DFT results

| crystal | symmetry | system | measured | functional | remark | result |
|---|---|---|---|---|---|---|
| HfSi₃O₈ | P3m1 | - | - | LDA | - | volume 19.5 Å³ per atom |
| AlCu | R3̄m | +1.6% (101̄0) biaxial strain | - | PET-MAD-S 1.6 (machine-learned potential) | - | E_strain 3.986 meV per atom; mean in-plane stress σ∥ (positive = tensile) 2.948 GPa |
| SrZrCo₄Ge₄ | C2/m | - | - | GGA-PBEsol | - | near-Fermi-level density of states (DOS, window half-width ≈ 0.2 eV) 0.666 states/eV per atom |
| CsMgCl₃ | R3̄m | - | CsMgCl3 (P63/mmc): band gap = 8.5 eV | B3LYP | - | theoretical Eg (direct) 7.042 eV |
| TaMoS4 | P-6m2 | -2.4% biaxial strain in the (0001) plane | - | PBE+D3(BJ) | - | volume 17.3 Å³ per atom |
| Mg2VO4 | Fd-3m | no spin | - | revPBE | doubtful: the average over energy may be far from the value at the Fermi level itself, and can even change the other way | near-Fermi-level density of states (DOS, window half-width ≈ 0.4 eV) 0.605 states/eV per atom |
| GaAlO₃ | R3m | -1% uniaxial strain parallel to [11̄00] | GaAlO3 (alloy, R-3c): band gap = 6.45 eV (film, XPS energy-loss onset) | LDA | - | theoretical bandgap 1.91 eV |
| CuInSn | I4mm | - | - | MS2 | doubtful | near-Fermi-level density of states (DOS, window half-width ≈ 0.2 eV) 0.480 states/eV per atom; average electron speed at the Fermi level 9.484 10⁵ m/s |
| ZrNF | P4/nmm | - | - | HSE | doubtful: it includes the strain energy of another functional's geometry | E − E(F4̄3m ordering) -154.1 meV per atom |
| LaPbAlTiO₆ | F4̄3m | - | - | HSEsol | - | theoretical Eg (direct) 4.108 eV |
| pyrochlore Y₂Hf₂O₇ | - | - | - | r²SCAN | - | theoretical Eg (direct) 3.934 eV |
| SrFI | P63/mmc | - | - | GGA-PBEsol | without LO-TO splitting | highest-frequency Γ mode without LO–TO splitting 261 cm^-1 |
| zincblende GaAs | - | +1.5% (110) biaxial strain | - | bond-order (force field) | - | E_strain 4.651 meV per atom; mean in-plane stress σ∥ (positive = tensile) 2.158 GPa |
| HfNbNO₃ | P2₁ | -1.5% (001) biaxial strain | - | GGA-PBEsol | - | electron band mass 1.18 m_e |
| ordered Ba₀.₅Sr₀.₅ZrO₃ | P4/mmm | - | - | LDA+U | - | volume 14.1 Å³ per atom |
| Nb4Se3 | R-3m | - | - | rev-vdW-DF2 | - | near-Fermi-level density of states (DOS, window half-width ≈ 0.2 eV) 0.817 states/eV per atom |